At the DFT (r2SCAN) level, orthorhombic IrNi$_2$Si (space group Imma, No. 74) shows a volume of 11.7 Å³/atom.
In experiments on GaLiSi (F-43m), the volume is 18.83 Å³/atom (diffraction). According to DFT (r2SCAN), hexagonal GaLiSi (space group P6$_3$mc, No. 186) has a volume of 16.2 Å³/atom.
At the DFT-PBE level, hexagonal Ni$_4$MnLa (space group P6/mmm, No. 191) shows a volume of 14.9 Å³/atom.
At the r2SCAN+D4 level, monoclinic C$_2$H$_5$NCl (space group C2/m, No. 12) shows a volume of 10.6 Å³/atom.